compound, space group, case, functional, volume [Å³/atom], experiment
GaAlN2, P3m1, P3m1 order with 50% unlike pairs, SevenNet-0+D3(BJ) (machine-learned potential), 11, -
Sc2AlGaO6 (scandium aluminum gallium oxide), #146, -, PET-OMat-S (machine-learned potential), 11, -
NaAg4Sb2, R-3m, -, SevenNet-0 (machine-learned potential), 23, -
InGaSb2, P3m1, -, DFT-PBE, 34, -
HgZnSSe, #160, under biaxial strain of +1.5% in the (0001) plane, DFT (LDA), 24, -
MgZnO2, P3m1, -0.8% uniaxial strain along [0001], DFT-PBE, 12, -
Ba2YCu3O8 (barium yttrium copper oxide), #123, at p = 4 GPa, MACE-MPA-0 (machine-learned potential), 13, -
SnCdO2, P4/nmm, -, DFT (LDA), 15, -
GaAl2N3 (gallium aluminum nitride), #21, under biaxial strain of +3% in the (100) plane, DFT-r2SCAN, 11, -
fcc Nb, -, -, GFN1-xTB (tight binding), 19, Nb (Im-3m): volume = 18.07 Å³/atom (diffraction)
WReS2Se2, R3m, -, optB88-vdW, 20, -
GeSb2Se2Te2, #166, under biaxial strain of -1.5% in the (0001) plane, DFT (LDA), 26, -
NiSnO3 (nickel tin oxide), #161, -, DFT-PBEsol, 11, -
InGa2N3, Cm, -1% biaxial strain in the (001) plane, GFN1-xTB (tight binding), 14, -
Li2SiO3, #36, -, DFT-PBE, 10, "volume = 9.83 Å³/atom (298 K, diffraction)"
GeO2, #205, -, DFT-PBEsol, 9, GeO2 (P42/mnm): volume = 9.21 Å³/atom (diffraction)
SrAu2As2, P4/nmm, -, DFT-PBE, 23, -
Hf2CN, R-3m, +0.5% biaxial strain in the (0001) plane, MACE-MPA-0 (machine-learned potential), 12, -
Lu2FeCoC2 (lutetium iron cobalt carbide), #47, under biaxial strain of -1.2% in the (100) plane, PET-OMat-S (machine-learned potential), 14, -
CaZn2PAs, #10, -, DFT-PBEsol, 21, -
Cd4S3Se, R-3m, at 1.5 GPa, PET-OMat-S (machine-learned potential), 21, -
K2GeBr6, #128, -, DFT-r2SCAN, 31, -
Hf5NbN6 (hafnium niobium nitride), #12, uniaxial strain ε = +2% along [100], DFT-PBEsol, 11, -
CdO, F-43m, +2% biaxial strain in the (110) plane, DFT (LDA), 16, unstrained CdO (Fm-3m): volume = 12.94 Å³/atom (diffraction)